orthorhombic Sr2Mg3O5 (strontium magnesium oxide) (#71), +1.6% uniaxial strain parallel to [001] by DFT-PBEsol (remark: without LO-TO splitting) => highest zone-center phonon 577 cm-1
cubic Pd3Ge (palladium germanide) (#221) by DFT-PBEsol (remark: without LO-TO splitting) => highest zone-center phonon 229 cm-1
trigonal InGa2N2As (#156) by DFT-PBEsol (remark: without LO-TO splitting) => highest zone-center phonon 624 cm-1
orthorhombic Ga2AlPBi2 (#44) by DFT-r2SCAN (remark: without LO-TO splitting) => highest zone-center phonon 353 cm-1
CuRh2Al (Fm-3m) by DFT-PBEsol (remark: without LO-TO splitting) => highest zone-center phonon 310 cm-1
cubic intermetallic AuAgIn (#216) by BEEF-vdW (remark: without LO-TO splitting) => highest zone-center phonon 115 cm-1
tetragonal YOsGe3 (yttrium osmium germanide) (#107) by DFT-PBEsol (remark: without LO-TO splitting) => highest zone-center phonon 293 cm-1
hexagonal Cu2InGaO4 (copper indium gallium oxide) (#187) by PET-MAD-S 1.6 (machine-learned potential) (remark: without LO-TO splitting) => highest zone-center phonon 730 cm-1
SrCu2Al (R-3m) by DFT-PBEsol (remark: without LO-TO splitting) => highest zone-center phonon 330 cm-1
TiRh7 (Fm-3m), +3% biaxial strain in the (001) plane, other dimensions held by DFT-PBEsol (remark: without LO-TO splitting) => highest zone-center phonon 229 cm-1
tetragonal intermetallic BaPt3Ga4 (#123) by DFT-PBEsol (remark: without LO-TO splitting) => highest zone-center phonon 194 cm-1
trigonal ordered Si0.5Ge0.5 (#156), +4.5% biaxial strain in (0001), no Poisson relaxation by Tersoff (force field) (remark: without LO-TO splitting) => highest zone-center phonon 411 cm-1 [experiment: Si0.5Ge0.5 (diamond-type random alloy, Fd-3m): highest zone-centre phonon 490 cm⁻¹ (film, 300 K, Raman scattering)]